Computed values

Ti2Cu3 (I4/mmm, tetragonal)
functional: r2SCAN
density of states within about 0.2 eV of the Fermi level: 0.537 states/eV per atom
spin polarisation near the Fermi level: -18.57 %
largest spin moment on one atom: 0.518 μB

MgCdSe2 (P4/mmm, tetragonal)
functional: BEEF-vdW
density of states within about 0.2 eV of the Fermi level: 0.159 states/eV per atom
mean Fermi velocity: 2.864 10⁵ m/s

Pd2Si (Fm-3m, cubic)
functional: PBEsol
density of states within about 0.2 eV of the Fermi level: 0.585 states/eV per atom
mean Fermi velocity: 5.586 10⁵ m/s

Zr4AuC2As (P-6m2, hexagonal)
functional: PBEsol
density of states within about 0.2 eV of the Fermi level: 0.538 states/eV per atom

TiMoSe2Te2 (P3m1, trigonal), +2.4% biaxial strain in the (0001) plane
functional: vdW-DF-cx
remark: doubtful: the average over energy may be far from the value at the Fermi level itself, and can even change the other way
density of states within about 0.2 eV of the Fermi level: 0.354 states/eV per atom

Mo2CrPdN (P4/mmm, tetragonal)
functional: WC
density of states within about 0.2 eV of the Fermi level: 0.956 states/eV per atom
spin polarisation near the Fermi level: 1.66 %
largest spin moment on one atom: 0.596 μB

Nb6Mg3Ag (Amm2), on the lattice of Nb6AgHg3
functional: HSE06
density of states within about 0.2 eV of the Fermi level: 0.587 states/eV per atom

ZrTiPd2Si4 (Pm, monoclinic)
functional: PBEsol
density of states within about 0.2 eV of the Fermi level: 0.413 states/eV per atom

Cu2RhCo4Ni (P4/mmm, tetragonal), on the lattice of Ir2RhCo4Ni
functional: HLE17
density of states within about 0.2 eV of the Fermi level: 0.801 states/eV per atom
spin polarisation near the Fermi level: -67.74 %
largest spin moment on one atom: 1.825 μB

PdCo3SiGe3 (Cm, monoclinic), -1.6% biaxial strain in the (100) plane
functional: PBEsol
density of states within about 0.2 eV of the Fermi level: 0.508 states/eV per atom
energy relative to the unstrained cell: 4.514 meV/atom
mean in-plane stress, positive in tension: -3.557 GPa

hexagonal ZrO
functional: MGGAC
density of states within about 0.2 eV of the Fermi level: 0.020 states/eV per atom

Sc5P4S (I4/mmm)
functional: PBEsol
density of states within about 0.2 eV of the Fermi level: 0.202 states/eV per atom

UCu2P2 (P-3m1, trigonal), +1.5% biaxial strain in the (10-10) plane
functional: r2SCAN
density of states within about 0.2 eV of the Fermi level: 0.343 states/eV per atom
spin polarisation near the Fermi level: 90.96 %
largest spin moment on one atom: 2.078 μB
experiment: unstrained UCu2P2 (P-3m1): ordered moment = 2 μB (for U)

BaCaTaNbO6 (F-43m), +3% uniaxial strain along [001], other dimensions held
functional: AM05
density of states within about 0.2 eV of the Fermi level: 0.267 states/eV per atom

W4Mo3 (R-3m)
functional: AM05
density of states within about 0.2 eV of the Fermi level: 0.513 states/eV per atom

Sc2TaCo (Imm2, orthorhombic)
functional: r2SCAN
density of states within about 0.2 eV of the Fermi level: 0.718 states/eV per atom
mean Fermi velocity: 3.051 10⁵ m/s